DFT results

PBEsol gives hexagonal GaSc5N6 (space group No. 187) (remark: without LO-TO splitting) a highest zone-center phonon of 683 cm⁻¹.

rigid-ion Morse (force field) predicts that orthorhombic ordered Mg0.5Zn0.5O (space group No. 26) (-0.8% [100] uniaxial strain) (remark: without LO-TO splitting) has a highest zone-center phonon of 644 cm⁻¹.

PET-OMat-S (machine-learned potential) predicts that wurtzite gallium nitride (+1.5% [11-20] uniaxial strain) (remark: without LO-TO splitting) has a highest zone-center phonon of 666 cm⁻¹. As measured, unstrained GaN (P63mc) has a highest zone-centre phonon of 692 cm⁻¹ (300 K, inelastic x-ray scattering).

MACE-MPA-0 (machine-learned potential) predicts that tetragonal MnFeCo (space group No. 107) (remark: without LO-TO splitting) has a highest zone-center phonon of 191 cm⁻¹.

PET-OMAD-S (machine-learned potential) gives rhombohedral AgSbTeSe (space group No. 160) (remark: without LO-TO splitting) a highest zone-center phonon of 153 cm⁻¹.

LDA predicts that orthorhombic Ge2Si (space group No. 44) (under an applied pressure of 4 GPa) (remark: without LO-TO splitting) has a highest zone-center phonon of 431 cm⁻¹.

PBE gives cubic silver(I) oxide (space group No. 224) (remark: without LO-TO splitting) a highest zone-center phonon of 514 cm⁻¹. Experimentally, it has a highest zone-centre phonon of 540 cm⁻¹ (powder, 300 K, far-infrared absorption).

EAM (force field) gives orthorhombic WPt (space group No. 51) (remark: without LO-TO splitting) a highest zone-center phonon of 150 cm⁻¹.

SevenNet-0+D3(BJ) (machine-learned potential) gives monoclinic NaMgHCl2 (space group No. 10) (remark: without LO-TO splitting) a highest zone-center phonon of 1958 cm⁻¹.

PBEsol predicts that rock-salt SnSe (space group Fm-3m) (remark: without LO-TO splitting) has a highest zone-center phonon of 35 cm⁻¹.

PET-OMat-S (machine-learned potential) predicts that tetragonal ordered MgTe0.5S0.5 (space group No. 115) (remark: without LO-TO splitting) has a highest zone-center phonon of 292 cm⁻¹.

MACE-MPA-0 (machine-learned potential) gives orthorhombic B3N2P (space group No. 44) (remark: without LO-TO splitting) a highest zone-center phonon of 686 cm⁻¹.

PET-MAD-S 1.6 (machine-learned potential) gives rhombohedral NaYSeTe (space group No. 160) (remark: without LO-TO splitting) a highest zone-center phonon of 206 cm⁻¹.

MACE-MPA-0 (machine-learned potential) gives HfWC (space group Pnma) (remark: without LO-TO splitting) a highest zone-center phonon of 554 cm⁻¹.

PET-OMAD-S (machine-learned potential) predicts that MnP-type platinum silicide (+2% equibiaxial strain in (001)) (remark: without LO-TO splitting) has a highest zone-center phonon of 408 cm⁻¹.

PET-OMat-S (machine-learned potential) gives monoclinic Zr4Mo5Fe3 (space group No. 12) (remark: without LO-TO splitting) a highest zone-center phonon of 303 cm⁻¹.